Q: What does PET-OMat-S (machine-learned potential) give for rock-salt ZnO (Fm-3m) (+1.6% biaxial strain in the (001) plane)?
A: The strain-induced change in total energy is 2.370 meV per atom and the mean in-plane stress (negative in compression) is 2.266 GPa.

Q: What does GGA-PBE give for rhombohedral Hf2 N5 Nb2 Zr1 (R-3m, No. 166) ((0001)-plane biaxial strain: +1%)?
A: The density of states N(E) averaged over approximately EF ± 0.2 eV is 0.401 states/eV per atom and the mean in-plane stress (negative in compression) is 3.951 GPa.

Task: estimate the GGA-PBE result for monoclinic Ge1 O8 Si2 Sn1 (P2/m, No. 10) ((001)-plane biaxial strain: -2.4%).
Answer: length of lattice vector a 4.334 Å, b-axis length 2.823 Å, c lattice constant 9.156 Å, calculated density 5.568 g/cm^3, average nearest-neighbor distance 1.835 Å and min. Ge–1NN distance 1.881 Å

Q: What does GGA-PBE give for RbInTe2 (I4/mcm)?
A: The effective mass of electrons is 0.32 m_0.

Task: estimate the SevenNet-l3i5 (machine-learned potential) result for ZrTa8AlC6 (P-6m2) (-0.8% biaxial strain in the (0001) plane).
Answer: mean atomic volume 13 Å3/atom

Task: estimate the GGA-PBE result for orthorhombic Ir1 Mo1 O5 (Amm2, No. 38).
Answer: density of states N(E) averaged over approximately EF ± 0.2 eV 0.265 states/eV per atom

Task: estimate the GGA-PBE result for tetragonal C1 N1 Nb2 (P4/nmm, No. 129) (+3% strain applied along the [001] axis).
Answer: length of lattice vector a 3.128 Å, c lattice constant 9.220 Å, calculated density 7.798 g/cm^3, average nearest-neighbor distance 2.213 Å, min. N–1NN distance 2.215 Å and longest N bond length in the first coordination shell 2.397 Å

Q: What does r²SCAN give for rhombohedral C1 Hf1 N3 Zr3 (R3m, No. 160) (+0.5% strain applied along the [1-100] axis)?
A: The density of states N(E) averaged over approximately EF ± 0.2 eV is 0.300 states/eV per atom, the strain-induced change in total energy is 0.356 meV per atom and the σ_uniaxial (tensile > 0) is 1.963 GPa.

Task: estimate the HSE06@PBE result for CaAl2Si2-type BaCd2As2.
Answer: calculated Eg (direct) 0.893 eV
As measured, it has a band gap of 0.73 eV (powder, photoluminescence).

Task: estimate the GGA-PBEsol result for rhombohedral O3 Sn1 Zn1 (R32, No. 155).
Answer: mean atomic volume 11 Å3/atom

Q: What does GGA-PBEsol give for Ba2Bi2O2Se3 (C2/m) (+0.75% uniaxial strain along [010])?
A: The effective mass of electrons is 0.33 m_0.

Q: What does HSE give for antiperovskite Ca3SnO (Pm-3m)?
A: The calculated Eg (direct) is 0.447 eV.

Q: What does r²SCAN give for MnTe (P63/mmc) (+2% biaxial strain in the (0001) plane)?
A: The largest local magnetic moment (spin contribution) is 4.138 μ_B.
Measurements on MnTe (P63/mmc) find an ordered moment of 4.62 μB (for Mn, at 2 K, by neutron diffraction, on a single crystal).

Q: What does WC give for tetragonal Ag1 Nb1 (P4/mmm, No. 123) (using the NbRu cell parameters) (remark: doubtful)?
A: The Fermi velocity averaged over the Fermi surface is 3.740 10⁵ m/s.

Q: What does MACE-MPA-0 (machine-learned potential) give for B1 CdS?
A: The mean atomic volume is 21 Å3/atom.
In experiments on CdS (F-43m), the volume is 24.81 Å³/atom (diffraction).

Task: estimate the GGA-PBE result for orthorhombic Ba2 O6 Sn1 Ti1 (Pmm2, No. 25).
Answer: formation energy -2.6 eV/atom

Q: What does GFN1-xTB (tight binding) give for 19H-SiC ((11-20)-plane biaxial strain: +2.25%)?
A: The calculated E_gap is 2.2 eV.
As measured, unstrained SiC (4H) has a band gap of 3.2 eV (approximate value).

Task: estimate the rSCAN result for orthorhombic Ag2 Ge1 S3 (Cmc21, No. 36).
Answer: formation energy -0.3 eV/atom
As measured, it has a formation enthalpy of -198 kJ/mol (298 K, EMF).

Task: estimate the GGA-PBEsol result for tetragonal Nb1 O6 Sn1 Sr2 (P4/mmm, No. 123).
Answer: density of states N(E) averaged over approximately EF ± 0.2 eV 0.283 states/eV per atom

Q: What does GGA-PBE give for tetragonal Co2 Fe3 Ni1 (P4/mmm, No. 123)?
A: The length of lattice vector a is 2.877 Å, the c lattice constant is 8.335 Å, the calculated density is 8.282 g/cm^3 and the average nearest-neighbor distance is 2.457 Å.

Q: What does LDA give for tetragonal Al1 Ni2 Si1 (P4/mmm, No. 123)?
A: The mean atomic volume is 11 Å3/atom.

Task: estimate the r²SCAN result for tetragonal Mg1 S2 Sn1 (P4/nmm, No. 129) (at 2 GPa).
Answer: calculated E_gap 0.7 eV

Task: estimate the r²SCAN result for trigonal As2 Cu2 Sr1 (P-3m1, No. 164) (+2.4% biaxial strain parallel to (0001), zero out-of-plane strain).
Answer: calculated E_gap 0.0 eV
Experiment gives unstrained As2 Cu2 Sr1 (I4/mmm) a band gap of 0 eV (a metal, no gap).

Q: What does MACE-MPA-0 (machine-learned potential) give for monoclinic O3 Si1 Zn1 (Cm, No. 8)?
A: The mean atomic volume is 10 Å3/atom.
Measurements on O3 Si1 Zn1 (C2/c) find a volume of 11.05 Å³/atom (diffraction).